Computed values

4H-Ag (P63/mmc) | LDA | electronic DOS in a window of about ±0.2 eV centered on the Fermi energy 0.268 states/eV per atom | Fermi-surface average of v_F 13.73 10⁵ m/s
fluorite-type AuGa2, +1.2% uniaxial strain along [001] | CHGNet 0.3.0 (machine-learned potential) | average volume per atom 20.0 Å³ per atom; vs experiment: unstrained AuGa2 (Fm-3m): volume 18.57 Å³/atom (diffraction)
CdS (P63/mmc) | revPBE+D3(BJ) | calculated direct band gap 0.804 eV; vs experiment: CdS (wurtzite, P63mc): band gap 2.5 eV (bulk)
GaP, -1.5% biaxial strain in the (001) plane | PBEsol | K_0 91 GPa; vs experiment: unstrained GaP (F-43m): bulk modulus 88 GPa (293 K)
rock-salt AgBr | PET-OMAD-S (machine-learned potential) | average volume per atom 22.9 Å³ per atom; vs experiment: volume 24.04 Å³/atom (diffraction)
ThCr2Si2-type ScCo2Si2 | PET-OMAD-S (machine-learned potential) | average volume per atom 13.2 Å³ per atom
CsSbF6 (R-3) | PW91 | effective mass of electrons 1.04 m₀
WP (P-6m2) | PBEsol | basal-plane resistivity scaling figure of merit (ρ_0λ) 11.89 10⁻¹⁶ Ω m² | ρ × λ parallel to the c axis 8.026 10⁻¹⁶ Ω m²
fcc Ca (Fm-3m), +3% shear strain between [001] and [110] | PW91 | electronic DOS in a window of about ±0.2 eV centered on the Fermi energy 1.246 states/eV per atom | polarization-averaged intraband plasma energy 4.065 eV | mean ρ_0 × λ over crystal directions 12.62 10⁻¹⁶ Ω m² | strain energy 1.629 meV/atom | stress in shear 0.443 GPa
MgZn2Se2Te (P3m1) | PET-OMAD-S (machine-learned potential) (remark: without LO-TO splitting) | maximum zone-center phonon frequency (no LO-TO splitting) 278 cm⁻¹
RuCu2Al (Fm-3m), on the lattice of ZrCu2Al | r2SCAN | average nearest-neighbor distance 2.686 angstrom | ⟨d⟩ from the Ru site to its 8 NNs 2.686 angstrom
HGaO2 (Pnnm), on the lattice of HAlO2 | HSE06@PBE | calculated energy gap 6.44 eV; vs experiment: HGaO2 (α, orthorhombic, Pnma): optical gap 5.27 eV (direct allowed, sol-gel film on quartz annealed at 300 C, UV-VIS absorption)
KTaO3 (Pm-3m), +2.4% biaxial strain in the (001) plane | r2SCAN | average volume per atom 13.3 Å³ per atom; vs experiment: unstrained KTaO3 (Pm-3m): volume 12.69 Å³/atom (298 K, diffraction)
CaAl2Si2-type BaCd2As2 (P-3m1) | r2SCAN+D3(BJ) | average volume per atom 27.2 Å³ per atom
KI (Fm-3m) | PBEsol | polycrystalline longitudinal sound velocity 2.521 km s⁻¹ | aggregate shear-wave velocity V_S 1.381 km s⁻¹ | Θ_D (elastic) 130.7 K; vs experiment: longitudinal speed of sound 2.496 km/s (NaCl structure, polycrystal, derived from elastic constants and density, VRH average), transverse speed of sound 1.375 km/s (rock salt, single crystal, 300 K, Hill average of single-crystal constants, ultrasonic pulse), Debye temperature 131 K (calorimetric, limit T to 0 K)
BeZnSeTe (P3m1), +0.75% biaxial strain in the (0001) plane | PBEsol | lowest optical phonon frequency at Γ (imaginary shown as negative) 59.49 cm⁻¹ | directionally averaged lattice thermal conductivity κ_L at 300 K 19.93 W/m·K | phonon thermal conductivity perpendicular to the c-axis at 300 K 21.80 W/m·K | lattice thermal conductivity parallel to c (300 K) 16.19 W/m·K | lattice thermal conductivity (κ_xx + κ_yy + κ_zz)/3 at 300 K with one isotope per element 21.91 W/m·K